{"formula": "ordered Sb2S0.5Se1.5Te", "sg": "R3m", "xc": "r2SCAN+D3(BJ)", "formation energy per atom [eV/atom]": -0.21}
{"formula": "yttrium zinc phosphide (YZn3P3)", "sg": "P63/mmc", "xc": "SOGGA11", "remark": "doubtful: it includes the strain energy of another functional's geometry", "formation energy per atom [eV/atom]": -0.73}
{"formula": "ordered MgVI1.5Br2.5", "sg": "Cm", "xc": "evGW@r2SCAN", "remark": "not the ground state", "calculated band gap [eV]": 4.37}
{"formula": "barium lanthanum oxide (Ba3LaO4)", "sg": "C2/m", "case": "-4.5% isotropic strain within the (001) plane", "xc": "vdW-DF2", "mean atomic volume [A^3/atom]": 20.3}
{"formula": "MgSn5Te6", "sg": "C2/m", "xc": "r2SCAN", "effective mass of electrons [mₑ]": 0.22}
{"formula": "hafnium molybdenum tungsten nitride (Hf3Mo2WN6)", "sg": "R32", "xc": "BEEF-vdW", "formation energy per atom [eV/atom]": -0.79}
{"formula": "MgAcGeBr", "sg": "R-3m", "case": "at 0.5 GPa", "xc": "rVV10", "mean atomic volume [A^3/atom]": 30.6}
{"formula": "gallium sulfide (Ga2S3)", "sg": "Imm2", "case": "+0.5% isotropic strain within the (001) plane", "xc": "SCAN+rVV10", "mean atomic volume [A^3/atom]": 21.4, "expt.": "unstrained Ga2S3 (Cc): volume = 21.34 Å³/atom (294 K, diffraction)"}
{"formula": "α-ZrSi", "xc": "optPBE-vdW", "mean atomic volume [A^3/atom]": 18.0, "expt.": "volume = 17.41 Å³/atom (diffraction)"}
{"formula": "NbW2Mo intermetallic", "sg": "F-43m", "xc": "HSE06", "mean atomic volume [A^3/atom]": 16.1}
{"formula": "YTiN2", "sg": "R-3m", "xc": "HSE06", "Debye temperature from elastic wave velocities [K]": 765.2}
{"formula": "TaCo2B2", "sg": "I4/mmm", "xc": "SevenNet-l3i5 (machine-learned potential)", "second-order elastic constant C44 [GPa]": 108.2, "ν (Hill average)": 0.339, "isotropic aggregate VP [km s⁻¹]": 6.326, "shear sound speed (polycrystalline) [km s⁻¹]": 3.126, "Debye temperature from elastic wave velocities [K]": 489.3}